- Al2RuTi in No. 119: PBEsol length of lattice vector a 4.311 Å, cell length c 6.095 Å, calculated density 5.949 g cm⁻³, average nearest-neighbour interatomic distance 2.640 Å, average distance from Ti to its 8 nearest neighbors 2.640 Å
- SnSi7 in Amm2, +0.75% uniaxial strain along [001]: r²SCAN length of lattice vector a 3.935 Å, lattice constant b 7.880 Å, cell length c 11.25 Å, calculated density 3.001 g cm⁻³, average nearest-neighbour interatomic distance 2.384 Å, min. Si–1NN distance 2.336 Å
- ordered In0.5Ga0.5As0.25Sb0.75 in No. 25, (100)-plane biaxial strain: +1%: r²SCAN length of lattice vector a 4.368 Å, lattice constant b 4.460 Å, cell length c 12.63 Å, calculated density 5.462 g cm⁻³, average nearest-neighbour interatomic distance 2.667 Å, min. Ga–1NN distance 2.561 Å
- AlPd2Mg2 in No. 71, under uniaxial strain of +1% in the [001] direction: r²SCAN length of lattice vector a 4.006 Å, lattice constant b 5.535 Å, cell length c 7.859 Å, calculated density 5.497 g cm⁻³, average nearest-neighbour interatomic distance 2.590 Å, min. Al–1NN distance 2.457 Å
- B20 RuGe in P213: r²SCAN length of lattice vector a 4.854 Å, calculated density 10.09 g cm⁻³, average nearest-neighbour interatomic distance 2.447 Å; vs measured: a = 4.846 Å (FeSi type, x-ray diffraction)
- ordered Ba0.5Sr0.5AgTeF in No. 99: r²SCAN length of lattice vector a 4.438 Å, cell length c 9.722 Å, calculated density 6.365 g cm⁻³, average nearest-neighbour interatomic distance 2.735 Å
- cotunnite-type PbBr2 in Pnma, at 4 GPa: r²SCAN length of lattice vector a 7.729 Å, lattice constant b 4.645 Å, cell length c 9.302 Å, calculated density 7.300 g cm⁻³, average nearest-neighbour interatomic distance 2.997 Å, min. Pb–1NN distance 2.990 Å; vs measured: PbBr2 (Pnma): a = 8.059, b = 4.732, c = 9.54 Å (diffraction, on the paper's own axes); PbBr2 (orthorhombic, Pnma) at ambient pressure: density = 6.69 g/cm³ (298 K)
- AlCoTi in No. 107, under uniaxial strain of -1% in the [001] direction: r²SCAN length of lattice vector a 2.831 Å, cell length c 10.01 Å, calculated density 5.539 g cm⁻³, average nearest-neighbour interatomic distance 2.489 Å, min. Ti–1NN distance 2.528 Å, maximum distance from Ti to its first-shell neighbors 2.991 Å
- TlOsOCl4 in No. 12: r2SCAN+rVV10 length of lattice vector a 11.85 Å, lattice constant b 3.682 Å, cell length c 7.298 Å, calculated density 6.092 g cm⁻³, average nearest-neighbour interatomic distance 2.310 Å, β (conventional cell) 108.9 degrees
- La4O in No. 221: PBEsol length of lattice vector a 5.100 Å, calculated density 7.157 g cm⁻³, average nearest-neighbour interatomic distance 2.761 Å
- ScGe in No. 11: r²SCAN length of lattice vector a 4.008 Å, lattice constant b 3.771 Å, cell length c 5.427 Å, calculated density 5.122 g cm⁻³, average nearest-neighbour interatomic distance 2.688 Å, average distance from Ge to its 9 nearest neighbors 2.804 Å
- Pb2HgI2Cl2 in No. 8: r²SCAN (remark: doubtful: two programs disagree under PBEsol) length of lattice vector a 16.65 Å
- TaAsO5 in P4/nmm: r²SCAN length of lattice vector a 6.713 Å, cell length c 3.964 Å, calculated density 6.244 g cm⁻³
- Pb2Ge3C in No. 8, under 4 GPa pressure: r²SCAN length of lattice vector a 13.18 Å, lattice constant b 3.971 Å, cell length c 5.730 Å, calculated density 7.865 g cm⁻³, average nearest-neighbour interatomic distance 2.232 Å, min. Ge–1NN distance 1.946 Å
- Y2PtAg in P4/mmm: r²SCAN length of lattice vector a 3.550 Å, cell length c 7.112 Å, calculated density 8.906 g cm⁻³, average nearest-neighbour interatomic distance 3.049 Å
- CdRb2O2 in No. 139: r²SCAN length of lattice vector a 4.106 Å, cell length c 14.51 Å, calculated density 4.281 g cm⁻³, average nearest-neighbour interatomic distance 2.307 Å